Computed values

Task: estimate the PBE result for alpha-cristobalite SiO<sub>2</sub>.
Answer: calculated largest eigenvalue gap in the neighborhood of the Fermi level 5.505 eV and calculated E<sub>LUMO</sub> − E<sub>HOMO</sub> 5.505 eV
When SiO2 (P3121) is measured, the band gap is 8.6 eV (XPS valence edge plus core-level electron energy loss onset).

Task: estimate the PBE result for F substituting for O in WO3 in Pm-3m (1 in 24).
Answer: calculated largest eigenvalue gap in the neighborhood of the Fermi level 0.496 eV and calculated E<sub>LUMO</sub> − E<sub>HOMO</sub> 0.000 eV
When undoped WO3 (P21/c) is measured, the band gap is 2.72 eV.

Q: What does LDA give for a neutral F interstitial in RbBiF6 in R-3 (under +2% of biaxial strain in the (0001) plane, 24-atom cell)?
A: The calculated largest eigenvalue gap in the neighborhood of the Fermi level is 4.974 eV and the calculated E<sub>LUMO</sub> − E<sub>HOMO</sub> is 1.011 eV.

Q: What does r2SCAN give for F substituting for O (next to 1 In) in Ba3In2O6 in I4/mmm (16.7% F) (remark: doubtful: the moment doesn't fit the electron count, so bands are partly filled on this k-mesh)?
A: The calculated largest eigenvalue gap in the neighborhood of the Fermi level is 0.330 eV and the calculated E<sub>LUMO</sub> − E<sub>HOMO</sub> is 0.000 eV.
Experiment gives undoped Ba3In2O6 (tetragonal, I4/mmm) a band gap of 2.8 eV (powder).

Q: What does PBEsol give for Ga<sub>2</sub>InP<sub>3</sub> in #156?
A: The calculated largest eigenvalue gap in the neighborhood of the Fermi level is 0.942 eV and the calculated E<sub>LUMO</sub> − E<sub>HOMO</sub> is 0.942 eV.

Task: estimate the PBE+D3(BJ) result for a La atom occupying a Mg lattice site in Zn<sub>3</sub>Mg<sub>2</sub>O<sub>5</sub> in #166 (1 in 8).
Answer: calculated largest eigenvalue gap in the neighborhood of the Fermi level 1.630 eV and calculated E<sub>LUMO</sub> − E<sub>HOMO</sub> 0.000 eV
As measured, Zn0.6Mg0.4O (alloy, wurtzite, P63mc) has an optical gap of 4.35 eV (film, 298 K, direct-gap plot, excitonic edge, barrier layer, optical transmittance).

Task: estimate the HSE06 result for Mn<sub>3</sub>Zn<sub>2</sub>O<sub>8</sub> in #186.
Answer: calculated largest eigenvalue gap in the neighborhood of the Fermi level 2.995 eV, calculated E<sub>LUMO</sub> − E<sub>HOMO</sub> 2.995 eV and maximum site-projected spin moment 2.972 Bohr magnetons

Task: estimate the PBE+D3(BJ) result for V substituting for W in 2H-WS2 in P63/mmc (1 in 8).
Answer: calculated largest eigenvalue gap in the neighborhood of the Fermi level 0.725 eV and calculated E<sub>LUMO</sub> − E<sub>HOMO</sub> 0.000 eV
In the lab, undoped WS2 (2H, P63/mmc) shows a band gap of 1.35 eV (single crystal, 300 K, indirect, optical absorption).

Q: What does HSEsol give for a neutral N vacancy (next to 1 Al, 1 In and 3 Mg) in MgAlInTiN4 in P3m1 (32-atom cell)?
A: The calculated largest eigenvalue gap in the neighborhood of the Fermi level is 1.066 eV, the calculated E<sub>LUMO</sub> − E<sub>HOMO</sub> is 0.000 eV, the net μ<sub>spin</sub> per cell is 0.999 Bohr magnetons and the maximum site-projected spin moment is 0.235 Bohr magnetons.

Q: What does HSE06@PBE give for a neutral Zn-on-Mg antisite (site 1 of 3) in Mg5ZnO6 in C2/m (24-atom cell)?
A: The calculated largest eigenvalue gap in the neighborhood of the Fermi level is 5.008 eV and the calculated E<sub>LUMO</sub> − E<sub>HOMO</sub> is 5.008 eV.

Task: estimate the PBE+D3 result for Ge<sub>3</sub>N<sub>4</sub> in #220.
Answer: calculated largest eigenvalue gap in the neighborhood of the Fermi level 1.606 eV and calculated E<sub>LUMO</sub> − E<sub>HOMO</sub> 1.606 eV

Task: estimate the rev-vdW-DF2 result for WMoTe4 in Pmma.
Answer: calculated largest eigenvalue gap in the neighborhood of the Fermi level 0.757 eV and calculated E<sub>LUMO</sub> − E<sub>HOMO</sub> 0.757 eV

Q: What does HSE06+D3(BJ) give for a neutral Cd vacancy in CdZnTe2 in P-4m2 (32-atom cell)?
A: The calculated largest eigenvalue gap in the neighborhood of the Fermi level is 1.477 eV, the calculated E<sub>LUMO</sub> − E<sub>HOMO</sub> is 0.000 eV, the net μ<sub>spin</sub> per cell is 2 Bohr magnetons and the maximum site-projected spin moment is 0.181 Bohr magnetons.

Q: What does RPBE give for TaYO<sub>4</sub> in #4?
A: The calculated largest eigenvalue gap in the neighborhood of the Fermi level is 3.175 eV and the calculated E<sub>LUMO</sub> − E<sub>HOMO</sub> is 3.175 eV.
Experiment gives TaYO4 (phase not stated) an optical gap of 5.1 eV (undoped, absorption and luminescence spectra).

Task: estimate the PBE result for GaAl<sub>7</sub>P<sub>4</sub>As<sub>4</sub> in #25.
Answer: calculated largest eigenvalue gap in the neighborhood of the Fermi level 1.285 eV and calculated E<sub>LUMO</sub> − E<sub>HOMO</sub> 1.285 eV

Q: What does PBE0 give for a Ge atom occupying a N lattice site (site 1 of 2) in beta-Si<sub>3</sub>N<sub>4</sub> (1 in 16) (remark: doubtful)?
A: The calculated largest eigenvalue gap in the neighborhood of the Fermi level is 1.931 eV, the net μ<sub>spin</sub> per cell is 0.000 Bohr magnetons and the maximum site-projected spin moment is 0.000 Bohr magnetons.
When undoped Si3N4 (amorphous) is measured, the band gap is 5.0 eV (298 K).